Calculated properties

BiSb5Se9, sheet
functional: WC
electron effective mass m*: 0.11 m₀

rock salt lithium hydride, -2.4% biaxial strain parallel to (111)
functional: PBEsol
lattice parameter a: 3.920 Å
theoretical density: 0.877 g cm⁻³
mean NN distance: 1.960 Å
minimum first-shell distance around H: 1.960 Å
largest H–ligand distance in the first coordination shell: 1.960 Å
strain along the (111) plane normal: 0.216 %
lab value: unstrained LiH (Fm-3m): a = 4.1 Å, density = 0.775 g/cm³ (single crystal, 298 K, 7Li isotope)

Fe3Co2Pt (P4/mmm)
functional: PBE
total magnetic moment per atom: 1.95 μB/atom

CuAu-ordered Ga2AsSb
functional: HSE06
computed Eg^dir: 0.494 eV
lab value: GaAs0.5Sb0.5 (alloy, F-43m): band gap = 0.81 eV

Ga7AlP8 (P-4m2), +2.4% biaxial strain parallel to (001)
functional: r²SCAN+D3(BJ)
volume: 20.5 Å^3/atom

Pt2GeSi (Pmc2_1)
functional: SCAN
density of states within about 0.2 eV of the Fermi energy: 0.224 states/eV per atom

PtAgCu (Imm2), at p = 3 GPa
functional: PBEsol
density of states within about 0.2 eV of the Fermi energy: 0.388 states/eV per atom
⟨vF⟩: 7.009 10⁵ m/s

CuInSe2 (copper indium diselenide), sheet, in the CuInTe2 lattice
functional: SCAN
conduction band minimum below the vacuum level: 4.49 eV

AuTlSe2 (I-4m2), +0.5% biaxial strain parallel to (001)
functional: r²SCAN
lattice parameter a: 3.795 Å
c-axis lattice parameter: 14.43 Å
theoretical density: 8.936 g cm⁻³
mean NN distance: 2.719 Å
minimum first-shell distance around Se: 2.519 Å
largest Se–ligand distance in the first coordination shell: 2.519 Å

Pd5Hg (P3m1)
functional: PET-OMAD-S (machine-learned potential)
remark: without LO-TO splitting
top zone-centre optical mode: 228 cm-1

fergusonite LaNbO4 (C2/c), +3% biaxial strain in the (001) plane, other dimensions held
functional: HSE06@PBE
computed Eg^dir: 5.814 eV
lab value: unstrained LaNbO4 (monoclinic fergusonite, C2/c): band gap = 4.35 eV (powder, UV-vis diffuse reflectance)

ZnLa2P2Te (P-6m2)
functional: PBE
theoretical density: 4.382 g cm⁻³
mean NN distance: 2.640 Å
lattice parameter a: 4.596 Å
c-axis lattice parameter: 11.04 Å
avg. NN distance at the Zn site (2 neighbors): 2.214 Å

ReNb3S4Se4 (P3m1)
functional: GFN1-xTB (tight binding)
remark: without LO-TO splitting
top zone-centre optical mode: 337 cm-1

In3GaSe3S (P3m1), at p = 4 GPa
functional: r²SCAN+rVV10
minimum optical phonon frequency ω_min at the Γ point (imaginary modes negative): 32.17 cm-1

LiMg (P4/mmm), in the LiBi lattice
functional: revPBE
remark: doubtful
⟨vF⟩: 9.396 10⁵ m/s

Ge5Si11 (Pm)
functional: GLLB-SC
direction-averaged hole mass mh (harmonic mean): 0.182 m₀